Ru2Ir (Immm, orthorhombic) was studied in DFT (r2SCAN), where its ΔEf equals 0.01 eV atom⁻¹.
zincblende indium(III) phosphide (F-43m, cubic) was studied in DFT (PBEsol), where its harmonic average of the effective mass of holes over crystal directions equals 0.109 mₑ, its isotropic shear modulus μ (Hill approximation) equals 31.92 GPa, its VRH Young's modulus equals 82.47 GPa, its elastic constant C11 equals 93.03 GPa, its elastic constant C12 equals 52.41 GPa and its elastic constant C44 equals 43.23 GPa. When InP (F-43m) is measured, the hole mass is 0.4 m_e (298 K), the shear modulus is 34 GPa, the Young's modulus is 86 GPa, the C11 is 101.1 GPa, the C12 is 56 GPa and the C44 is 46 GPa (single crystal, 298 K).